Computed values

compound & space group & system & experiment & method & remark & result \\
\hline
cubic ordered SnSe0.25S0.75 & Pm-3m, cubic & - & - & LDA & - & volume 24 Å³ per atom \\
monoclinic TaPtS3Se & Pm, monoclinic & free-standing 2D crystal, 2 layers & - & PBE+D3(BJ) & - & density of states within about 0.2 eV of the Fermi level 0.604 states/eV per atom \\
CdPbSeTe & P3m1 & (11-20) surface, 11.6 Å film & - & HSEsol & - & calculated smallest direct gap 2.019 eV \\
monoclinic ordered Ta1.5Nb0.5O5 & Pm, monoclinic & - & - & HSE06 & - & calculated band gap 3.5 eV \\
tetragonal Mn2IrAu & P4/mmm, tetragonal & (110) face, 4.0 Å film & - & PBEsol & not the ground state & mean distance to the nearest neighbour 2.645 Å; distance between the film's outermost nuclei 2.203 Å; shortest distance between two atoms 2.592 Å \\
bronze-phase titanium dioxide & - & (001) face, 12.5 Å film & TiO2 (rutile, P42/mnm): mean surface energy = 2.2 J/m² (surface enthalpy) & PBE+U & doubtful: it includes the strain energy of another functional's geometry & surface energy 0.4 J/m² \\
orthorhombic ordered Ta1.5Nb1.5Ga2 & Amm2, orthorhombic & Sn(Ga) center (site 1 of 3), 12.5% Sn & - & PBE & - & lattice constant a 3.554 Å; lattice constant b 9.857 Å; lattice constant c 9.849 Å; mean distance from the doped site to its 9 nearest neighbours 2.778 Å; change in volume per atom 2.339 % \\
rhombohedral zinc zirconate & R3c, rhombohedral & (11-20) face, 5.3 Å film & - & SevenNet-l3i5+D3(BJ) (machine-learned potential) & - & surface energy 1.4 J/m² \\
cubic Co3Ir & Pm-3m, cubic & - & - & PBEsol & - & density of states within about 0.4 eV of the Fermi level 1.554 states/eV per atom; spin polarisation near the Fermi level -5.42 %; shear modulus (Hill average) 154.1 GPa; Young's modulus (Hill average) 376.9 GPa; largest spin moment on one atom 1.049 μB; Poisson's ratio (Hill average) 0.223 \\
K2NiF4-type Ba2RuO4 & I4/mmm, tetragonal & (001) face, 6.7 Å film & - & PET-OMAD-S (machine-learned potential) & - & surface energy 0.4 J/m² \\
rhombohedral CoNiSi4 & R-3m, rhombohedral & (11-20) face, 5.7 Å film & - & PBE & - & density of states within about 0.2 eV of the Fermi level 0.585 states/eV per atom \\
tetragonal NiAl4 & I4/m, tetragonal & (001) face, 5.8 Å film & - & revPBE & - & work function 4.4 eV \\
rhombohedral InBiPCl & R3m, rhombohedral & free-standing 2D crystal, 1 layer & - & PBE+D3(BJ) & - & mean distance to the nearest neighbour 2.761 Å; height between the outermost atoms 4.847 Å; lattice constant a 3.991 Å \\
tetragonal ordered Sc0.75In0.25N & I4/mmm, tetragonal & (100) face, 6.8 Å film & - & r²SCAN & - & mean distance to the nearest neighbour 2.221 Å; distance between the film's outermost nuclei 4.593 Å; shortest distance between two atoms 2.177 Å \\
rhombohedral Ca2SiCO6 & R32, rhombohedral & - & - & MACE-MPA-0 (machine-learned potential) & - & volume 14 Å³ per atom \\
orthorhombic ordered Cs0.5Rb0.5O & Pmmn, orthorhombic & - & - & r²SCAN & - & volume 24 Å³ per atom \\
monoclinic InSb2S4Cl & C2/m, monoclinic & - & volume = 24.32 Å³/atom (293 K, diffraction) & PBE+D3(BJ) & - & volume 24 Å³ per atom \\
hexagonal AuScO2 & P63/mmc, hexagonal & (10-10) face, 13.9 Å film & - & WC & - & ionization potential 5.2 eV \\
trigonal ordered InTe0.25Se0.25S0.5 & P3m1, trigonal & neutral V(Te) center, 32-atom cell, from the pure elements & - & r²SCAN & doubtful: it includes the strain energy of another functional's geometry & formation energy 1.4 eV \\
orthorhombic InNa3O2 & Pmmm, orthorhombic & Pb(In) center, 1 in 4 & - & SCAN & - & density of states within about 0.4 eV of the Fermi level 0.229 states/eV per atom \\
AlB2-type HfB2 & P6/mmm & - & - & SCAN & - & density of states within about 0.4 eV of the Fermi level 0.080 states/eV per atom \\
β-Si3N4 & P63/m & (0001) surface, 4.4 Å film & Si3N4 (phase not stated): mean surface energy = 1.8 J/m² (clean powder surface) & LDA & doubtful: it includes the strain energy of another functional's geometry & surface energy 3.2 J/m² \\
orthorhombic YCu2 & Imma, orthorhombic & (100) face, 4.2 Å film & - & r²SCAN & - & density of states within about 0.2 eV of the Fermi level 0.863 states/eV per atom \\
In4Ga2SeS5 & - & free-standing 2D crystal & - & SCAN & doubtful & ionization potential 6.4 eV \\